At the r²SCAN level, BST 50/50 [Pmm2, No. 25] (+1.6% [001] uniaxial strain) shows a maximum distance from O to its first-shell neighbors of 2.147 Å.
At the r²SCAN level, tantalum(IV) carbide [P3m1, No. 156] (pressurized to 6 GPa) shows an electronic DOS in a window of about ±0.4 eV centered on the Fermi energy of 0.367 states/eV per atom.
At the MACE-MPA-0 (machine-learned potential) level, Si$_5$C$_4$Ge [R3m, No. 160] (remark: doubtful: it includes the strain energy of another functional's geometry) shows a ΔE$_f$ of -0.04 eV/atom.
Experimentally, unstrained NbO2 (I41/a) has a volume of 11.59 Å³/atom (diffraction). According to RPBE, niobium(IV) oxide [I4$_1$/amd, No. 141] ((001) biaxial strain, ε = -1%) has an atomic volume of 12.1 Å^3/atom.
According to r²SCAN+D3(BJ), MgTiSe$_3$ [P4mm, No. 99] (remark: doubtful) has a hole eff. mass (directional harmonic avg.) of 0.730 mₑ.
According to MACE-MPA-0+D3(BJ) (machine-learned potential), Sc$_2$GeSiO$_7$ [Cm, No. 8] ((001) biaxial strain, ε = -1.5%) has an E$_{strain}$ of 3.091 meV atom⁻¹ and a mean in-plane stress (negative in compression) of -2.742 GPa.
As measured, unstrained GaN (P63mc) has a volume of 11.52 Å³/atom (diffraction). At the GFN1-xTB (tight binding) level, alpha-gallium mononitride (+1% [11-20] uniaxial strain) shows an atomic volume of 13.0 Å^3/atom.
At the PBE level, La$_2$ScTiO$_6$ [P4/mmm, No. 123] (pressurized to 6 GPa) shows an electronic DOS in a window of about ±0.2 eV centered on the Fermi energy of 0.479 states/eV per atom and a spin polarization near E$_F$ of 9.17 %.
Measurements on BaSi2 (Pnma) find a formation enthalpy of -36.6 kcal/mol, or -0.529 eV/atom (298 K). At the PBEsol level, barium silicide [P6/mmm, No. 191] shows a ΔE$_f$ of -0.42 eV/atom.
At the HSE06+D3(BJ) level, a 2D sheet of InGaSe$_2$ (biaxially strained in plane by -0.75%) (remark: doubtful) shows an electron affinity of 3.64 eV.
According to PBE, Ge$_3$Si$_5$ [P3m1, No. 156] (+1.8% shear deformation between [1-100] and [11-20]) has an average distance from each atom to its closest neighbor of 2.400 Å, a shortest Ge–neighbor distance in the first coordination shell of 2.411 Å and a maximum distance from Ge to its first-shell neighbors of 2.446 Å.
According to HSEsol, In2GaP3 [Cm] has a theoretical band-gap energy of 1.36 eV.